Simulation summary

Within r2SCAN, fluorite-type PtGa2 (under biaxial strain of +1.6% in the (001) plane, other dimensions fixed) is found to have a density of states N(E) averaged over approximately EF ± 0.2 eV of 0.371 states/eV per atom, a mean Fermi velocity ⟨vF⟩ of 10.94 10⁵ m/s, an elastic strain energy of 7.231 meV atom⁻¹ and an average in-plane stress (tensile positive) of 4.083 GPa. Within PBEsol, Li2VSe2 in Fmm2, no. 42 (-2% (001) biaxial strain) is found to have a lattice constant a of 7.984 Å, a lattice constant b of 8.253 Å, a unit-cell parameter c of 11.97 Å, a ρ_calc of 3.752 g/cm³, an average nearest-neighbor distance of 2.497 Å and a shortest V nearest-neighbour distance of 2.474 Å. Within PBEsol, Cd2SeTe in R-3m (-1.2% biaxial strain in the (0001) plane) is found to have a density of states N(E) averaged over approximately EF ± 0.2 eV of 0.293 states/eV per atom, a mean Fermi velocity ⟨vF⟩ of 5.251 10⁵ m/s, an elastic strain energy of 2.158 meV atom⁻¹ and an average in-plane stress (tensile positive) of -1.100 GPa. Within r²SCAN+rVV10, CdSnGe2O7 in C2 (-1.6% biaxial strain in the (001) plane) is found to have a mean atomic volume of 12.6 A^3/atom. Within PBEsol, half-Heusler MgAuSn is found to have a density of states N(E) averaged over approximately EF ± 0.2 eV of 0.338 states/eV per atom, a mean Fermi velocity ⟨vF⟩ of 10.21 10⁵ m/s, an arithmetic mean of the Voigt and Reuss shear moduli of 31.02 GPa, a modulus of elasticity (Hill average) of 81.79 GPa, an elastic stiffness c11 of 109.4 GPa and an elastic stiffness c12 of 57.85 GPa. Within MACE-MPA-0 (machine-learned potential), CuO in P42/mmc (+2% biaxial strain in the (001) plane) is found to have an elastic strain energy of 4.768 meV atom⁻¹ and an average in-plane stress (tensile positive) of 3.387 GPa. SbVS4 in P3m1, no. 156 was studied in r2SCAN, where its density of states N(E) averaged over approximately EF ± 0.2 eV equals 0.528 states/eV per atom, its near-EF spin polarization equals 45.15 % and its largest on-site spin moment equals 1.350 μ_B. Within PET-OMAD-S (machine-learned potential), NiAs-type MoN in P6_3/mmc, no. 194 (uniaxially strained by -4.5% along [1-100]) (remark: without LO-TO splitting) is found to have an ω_max(Γ) of 652 cm⁻¹. Within PBEsol, rock-salt LuS is found to have a mean atomic volume of 18.7 A^3/atom. Measurements on it find a volume of 19.12 Å³/atom (diffraction). InTe in P6_3/mmc, no. 194 was studied in PBE+D3, where its frequency of the lowest Γ-point optical mode (negative values denote imaginary frequencies) equals 22.64 cm⁻¹. Within revPBE, Ge3SSeTe in P3m1, no. 156 (-2.25% (11-20) biaxial strain) is found to have a calculated minimum direct energy gap of 0.493 eV. Within SevenNet-0 (machine-learned potential), MgZnSi2O6 in C2/c is found to have an arithmetic mean of the Voigt and Reuss shear moduli of 30.88 GPa, a modulus of elasticity (Hill average) of 83.32 GPa, a Poisson's ratio (Voigt–Reuss–Hill average) of 0.349, a longitudinal wave speed cL in a polycrystal of 6.906 km s⁻¹, a shear sound speed (polycrystalline) of 3.324 km s⁻¹ and an elastic-constant Debye temperature TD of 457.6 K. CaV2O6 in C2/m (-0.5% uniaxial strain along [001]) was studied in PBEsol, where its lattice constant b equals 3.634 Å, its unit-cell parameter c equals 7.124 Å, its ρ_calc equals 3.025 g/cm³, its average nearest-neighbor distance equals 1.774 Å, its shortest O nearest-neighbour distance equals 1.623 Å and its maximum first-shell bond length around oxygen equals 1.988 Å. In experiments on CaV2O6 (C2/m), a = 10.063, b = 3.674, c = 7.04 Å (powder, synchrotron X-ray diffraction, on the paper's own axes). Within GFN1-xTB (tight binding), hcp Pd in P6_3/mmc, no. 194 (+1% (10-10) biaxial strain) is found to have an elastic strain energy of -0.339 meV atom⁻¹ and an average in-plane stress (tensile positive) of 0.901 GPa. LiNbO2 in P63/mmc was studied in HSE06@PBE, where its calculated bandgap energy equals 2.38 eV. Within MACE-MPA-0 (machine-learned potential), Ba2TiTaO6 in P4/mmm, no. 123 is found to have a mean atomic volume of 13.8 A^3/atom. Within PBEsol, NiO in Fm-3m, no. 225 (remark: not the ground state) is found to have a Poisson's ratio (Voigt–Reuss–Hill average) of 0.363, a longitudinal wave speed cL in a polycrystal of 5.905 km s⁻¹, a shear sound speed (polycrystalline) of 2.740 km s⁻¹ and an elastic-constant Debye temperature TD of 447.0 K. In experiments on it, the Poisson's ratio is 0.28 (single crystal, 298 K), the longitudinal speed of sound is 6.58 km/s (298 K), the transverse speed of sound is 3.68 km/s (293 K) and the Debye temperature is 579 K (298 K, from elastic constants, sound velocities). Within HSE06@PBE, Hf5S6Se4 in Cm (-1% biaxial strain in the (001) plane) is found to have a calculated bandgap energy of 1.20 eV. Measurements on unstrained HfS1.2Se0.8 (alloy, CdI2-type layered hexagonal, P-3m1) find a band gap of 1.66 eV (300 K, optical absorption). Within HSE06, NbCrN2 in P4/mmm, no. 123 (uniaxial ε_[100] = +3%, ε⊥ = 0) is found to have a net spin moment of 0.65 μB per atom. ZnSiO3 in R32, no. 155 (uniaxially strained by -2% along [0001]) was studied in rigid-ion Morse (force field), where its mean atomic volume equals 8.9 A^3/atom. As measured, unstrained ZnSiO3 (C2/c) has a volume of 11.05 Å³/atom (diffraction). Within GFN1-xTB (tight binding), W3MoSe8 in Imm2, no. 44 (+0.5% (001) biaxial strain) is found to have a hole effective mass mh* harmonically averaged over directions of 1.155 m0. Within PBE, CsCl-type HfOs (-2% (111) biaxial strain) is found to have a mean atomic volume of 16.9 A^3/atom. As measured, unstrained HfOs (Pm-3m) has a volume of 16.99 Å³/atom (diffraction). Within PBE, Hf3Zr3Ti2O16 in C2, no. 5 (+1% (010) biaxial strain) is found to have a lattice constant a of 11.62 Å, a lattice constant b of 5.035 Å, a unit-cell parameter c of 10.21 Å, a ρ_calc of 7.069 g/cm³, an average nearest-neighbor distance of 1.985 Å and a shortest Ti nearest-neighbour distance of 1.846 Å. Si3C2Ge in Imm2 (-1.6% uniaxial strain along [100]) was studied in PBEsol, where its maximum first-shell bond length around carbon equals 1.930 Å and its mean ε_trans equals 0.555 %. ScInGa2O6 in R3, no. 146 (+0.75% (0001) biaxial strain) was studied in PBEsol (remark: doubtful), where its hole effective mass mh* harmonically averaged over directions equals 2.790 m0. Within r²SCAN+D3(BJ), InAlN2 in P3m1, no. 156 (+1.5% (0001) biaxial strain) is found to have a hole effective mass mh* harmonically averaged over directions of 0.497 m0, an elastic strain energy of 5.842 meV atom⁻¹ and an average in-plane stress (tensile positive) of 4.766 GPa. Within PBEsol, Sc2GaAlO6 in R3, no. 146 (-3% (0001) biaxial strain) (remark: doubtful) is found to have an average electron effective mass of 2.26 m0. half-Heusler VFeSb (lattice parameters set to NbFeSb values) was studied in PBEsol, where its average nearest-neighbor distance equals 2.550 Å and its ⟨d⟩ from the V site to its 4 NNs equals 2.550 Å. Ir2Co3Si10 in R-3m, no. 166 was studied in PET-OMat-S (machine-learned potential) (remark: without LO-TO splitting), where its ω_max(Γ) equals 361 cm⁻¹. NaLaHf2O6 in P4/mmm, no. 123 (at 12 GPa) was studied in revPBE+U, where its arithmetic mean of the Voigt and Reuss shear moduli equals 84.55 GPa, its modulus of elasticity (Hill average) equals 223.0 GPa, its elastic stiffness c11 equals 377.9 GPa, its elastic stiffness c12 equals 89.29 GPa and its elastic stiffness c13 equals 128.4 GPa. TaWMoRu in F-43m, no. 216 (under biaxial strain of +3% in the (001) plane, other dimensions fixed) was studied in AM05, where its density of states N(E) averaged over approximately EF ± 0.2 eV equals 0.815 states/eV per atom, its mean Fermi velocity ⟨vF⟩ equals 3.656 10⁵ m/s, its elastic strain energy equals 52.94 meV atom⁻¹ and its average in-plane stress (tensile positive) equals 17.36 GPa. Within PET-MAD-S 1.6 (machine-learned potential), In2BAl2As5 in R3m, no. 160 (remark: without LO-TO splitting) is found to have an ω_max(Γ) of 625 cm⁻¹.